| Crystal | Symmetry | expt. | Theory | Remark | Result |
|---|---|---|---|---|---|
| Hg3ZnSe3Te | #6 | - | HISS | - | calculated min. direct gap 0.662 eV; harmonic mean of the directional hole effective masses 0.145 mₑ |
| A15 V3Sb | Pm-3n | volume 15.07 Å³/atom (diffraction) | AM05 | - | mean atomic volume 14.4 A^3/atom |
| ditin trioxide | #14 | - | r²SCAN | - | calculated min. direct gap 1.772 eV |
| CaPdAl6 | #123 | - | LDA | - | density of electronic states g(E) within roughly 0.2 eV on either side of the Fermi level 0.293 states/eV per atom |
| Ga2AlP3 | #36 | - | PBEsol | - | static dielectric constant ε0 11.8 |
| ZrTiMo2Si4 | #6 | - | PET-MAD-S 1.6 (machine-learned potential) | doubtful: it relaxed to a cell whose proportions differ from the given one's by over 8% | formation energy from the elements -0.56 eV per atom |
| Be2ZnCdS4 | #6 | - | MACE-MPA-0 (machine-learned potential) | - | formation energy from the elements -0.84 eV per atom |
| La2AgCu | Amm2 | - | r2SCAN+rVV10 | - | density of electronic states g(E) within roughly 0.2 eV on either side of the Fermi level 0.854 states/eV per atom; Fermi velocity averaged over the Fermi surface 3.028 10⁵ m/s |
| Cu2HgSiS4 | #121 | - | GAM | - | formation energy from the elements -0.28 eV per atom |
| HfZr2SSe5 | #156 | - | r2SCAN+D3(BJ) | - | formation energy from the elements -1.62 eV per atom |
| lanthanum scandium oxide | #74 | - | MACE-MPA-0 (machine-learned potential) | - | formation energy from the elements -3.67 eV per atom |
| NaCaLaBr6 | #143 | - | PBEsol | without LO-TO splitting | top zone-centre optical mode 147 cm⁻¹ |